At the r2SCAN+rVV10 level, the (100) facet of orthorhombic CoNi₂Si₆ (space group Immm) (5.7 Å film) shows an E_vac − EF of 5.05 eV.
According to r2SCAN+rVV10, a V_Se× center (site 3 of 7) in monoclinic W₃MoSe₇Te (space group Cm) (24-atom cell, from the pure elements) (remark: doubtful: it includes the strain energy of another functional's geometry) has an E_f of 3.73 eV.
At the PBE level, monoclinic Co₃ZnF₈ (space group P2/m) shows a heat of formation of -1.84 eV atom⁻¹.
According to PBEsol, the (112̄0) facet of rhombohedral Sn₂GeSi (space group R3m) (6.5 Å film, hydrogen-capped) has a computed minimum direct energy gap of 1.371 eV.
According to PBE+D3, KBiS2 (space group R-3m) has a computed minimum direct energy gap of 1.796 eV. When KBiS2 (alloy, Fm-3m) is measured, the band gap is 1.23 eV (diffuse reflectance).
At the LDA level, the (001) facet of monoclinic TiMoSi₄ (space group P2/c) (11.8 Å film) (remark: doubtful: it includes the strain energy of another functional's geometry) shows a surface formation energy of 2.21 J/m².
At the rev-vdW-DF2 level, an isolated sheet of trigonal iron thiogallate (2 layers) shows an energy of cleavage of 0.27 J/m².
At the r2SCAN+rVV10 level, a Fᵢ× center in B1 lithium fluoride (32-atom cell, Li-rich) (remark: doubtful: it includes the strain energy of another functional's geometry) shows an E_f of 8.35 eV.